DFT results

CdTiP2 [R3m] was studied in HSE, where its computed minimum direct band gap equals 1.658 eV. Within MACE-MPA-0 (machine-learned potential), Ni<sub>2</sub>Ir<sub>2</sub>SiGe [P3m1] (at 2.5 GPa) is found to have a V/N of 13 Å3/atom. Within MACE-MPA-0 (machine-learned potential), AuSbO<sub>2</sub> [P3m1] is found to have a formation energy per atom of -0.5 eV per atom. Within SevenNet-0 (machine-learned potential), Zn<sub>3</sub>S<sub>2</sub>Se [P3m1] (at 1.5 GPa) is found to have a V/N of 21 Å3/atom. Within HSEsol, a two-dimensional structure of copper indium selenide (CuInSe<sub>2</sub>) is found to have a computed minimum direct band gap of 2.053 eV. Within GGA-PBEsol, ordered W<sub>0.5</sub>Mo<sub>0.5</sub>N [P-3m1] (biaxially strained by +1% in the (11-20) plane) is found to have a V/N of 10 Å3/atom. rhombohedral GeTe was studied in optB88-vdW, where its V/N equals 28 Å3/atom. When GeTe (Fm-3m) is measured, the volume is 26.81 Å³/atom (diffraction). FePtAuNi [Pmmm] (at 2 GPa) was studied in EAM (force field), where its V/N equals 13 Å3/atom. Within PET-OMAD-S (machine-learned potential), body-centered cubic Pt is found to have an energy with respect to the hexagonal close-packed structure of 53.44 meV/atom. Mn<sub>2</sub>PCl [P4mm] was studied in TPSS, where its total magnetic moment per atom equals 0.0 Bohr magnetons per atom. Within GGA-PBEsol, a sheet of NaBiCl4 (remark: without LO-TO splitting) is found to have an ω<sub>max</sub>(Γ) of 248 cm^-1. Within GGA-PBE, ordered Si<sub>0.5</sub>Ge<sub>0.5</sub> [P-6m2] (biaxially strained by +2.4% in the (10-10) plane, cell otherwise fixed) is found to have an energy relative to the unstrained structure of 14.10 meV/atom and a mean in-plane normal stress in the tension-positive convention of 4.026 GPa. HfSiS [P4/nmm] was studied in LDA, where its formation energy per atom equals -1.4 eV per atom. Within LDA, intermetallic NiCu [P-6m2] (biaxially strained by -1% in the (0001) plane) (remark: doubtful) is found to have a density of states within about 0.2 eV of the Fermi energy of 1.205 states/eV per atom. Within GW (G₀W₀@PBE), rutile TiO2 [P42/mnm] (-1% uniaxial strain along [001]) is found to have a computed minimum direct band gap of 3.231 eV. In experiments on unstrained TiO2 (rutile, P42/mnm), the smallest direct gap is 3.2 eV. A two-dimensional structure of cobalt bromide (CoBr<sub>2</sub>) (uniaxially strained by +2.4% along a shortest lattice vector) was studied in GGA-PBEsol, where its mean NN distance equals 2.521 Å, its thickness between the outermost atoms equals 2.841 Å, its shortest Co nearest-neighbour distance equals 2.521 Å, its maximum first-shell Co–neighbour separation r<sub>max</sub> equals 2.546 Å and its resulting in-plane strain in the transverse direction equals -1.280 %. Within MACE-MPA-0 (machine-learned potential), TaMoN2 [P63/mmc] is found to have a V/N of 10 Å3/atom. copper indium gallium oxide (Cu<sub>2</sub>InGaO<sub>4</sub>) [P-3m1] (at 3 GPa) was studied in GGA-PBEsol (remark: doubtful), where its harmonic mean of the directional hole effective masses equals 2.879 m_e. Within GGA-PBEsol, intermetallic PdAu<sub>3</sub> [P-6m2] (remark: doubtful) is found to have a ⟨d⟩ from the Au site to its 12 NNs of 2.862 Å. Within LDA, titanium vanadium chromium carbide (TiVCr<sub>2</sub>C<sub>2</sub>) [P4mm] is found to have a density of states within about 0.2 eV of the Fermi energy of 0.457 states/eV per atom. ordered W<sub>0.6</sub>Mo<sub>0.4</sub>N [Cm] (biaxially strained by -1% in the (100) plane) was studied in r²SCAN, where its cell parameter a equals 7.630 Å, its lattice parameter b equals 2.830 Å, its c equals 9.858 Å, its crystal density equals 13.44 g/cm³, its mean NN distance equals 2.138 Å and its shortest N nearest-neighbour distance equals 2.117 Å. Within GGA-PBEsol, AlIn<sub>6</sub>P<sub>3</sub>Sb<sub>4</sub> [R3m] (at 1 GPa) (remark: without LO-TO splitting) is found to have an ω<sub>max</sub>(Γ) of 322 cm^-1. Within GGA-PBE, TiMo2N3 [P-3m1] (remark: without LO-TO splitting) is found to have an ω<sub>max</sub>(Γ) of 591 cm^-1. Within mBJ, lead zirconium tin oxide (Pb<sub>2</sub>ZrSnO<sub>6</sub>) [Pmm2] (uniaxial strain ε = -0.75% along [100]) is found to have a harmonic mean of the directional hole effective masses of 0.999 m_e. Within TPSS, GePb<sub>2</sub>O<sub>6</sub> [C222] is found to have a computed minimum direct band gap of 0.990 eV. Within HSE, CuAu-I ordered InGaAs2 [P-4m2] (at 1.5 GPa) is found to have a computed minimum direct band gap of 0.866 eV. Experiment gives Ga0.5In0.5As (alloy, F-43m) a band gap of 0.72 eV (polycrystal, 300 K, direct, n = 5e16 to 2.5e18 cm-3, photoconductivity). Within GGA-PBEsol, indium gallium aluminum oxide (In<sub>2</sub>GaAlO<sub>6</sub>) [R3] (biaxially strained by -4.5% in the (0001) plane) is found to have a computed band gap E<sub>g</sub> of 2.4 eV. intermetallic NbCoAl<sub>2</sub> [P4/mmm] (magnetic ordering: ferromagnetic) was studied in r²SCAN, where its density of states within about 0.4 eV of the Fermi energy equals 0.553 states/eV per atom, its degree of spin polarisation around E<sub>F</sub> equals -50.59 % and its maximum site-projected spin moment equals 1.735 Bohr magnetons. ScYAlN3 [P3m1] was studied in LDA (remark: doubtful: the gap is so narrow that the bands may be inverted), where its conduction-band effective mass equals 0.27 m_e. trigonal Ge<sub>2</sub>Sb<sub>2</sub>Te<sub>5</sub> (biaxially strained by -0.8% in the (0001) plane) was studied in rVV10, where its strain component in the direction normal to (0001) equals 0.799 %. Within r²SCAN, ordered TiGe<sub>0.5</sub>Si<sub>1.5</sub> [P2/c] (biaxially strained by +3% in the (001) plane) is found to have a cell parameter a of 4.983 Å, a lattice parameter b of 8.577 Å, a c of 4.930 Å, a crystal density of 4.613 g/cm³, a mean NN distance of 2.561 Å and a shortest Ti nearest-neighbour distance of 2.563 Å. CdRb<sub>2</sub>Se<sub>2</sub>O<sub>6</sub> [R-3m] was studied in r²SCAN, where its computed band gap E<sub>g</sub> equals 4.5 eV. In experiments on it, the band gap is 4.75 eV (powder, UV-vis diffuse reflectance).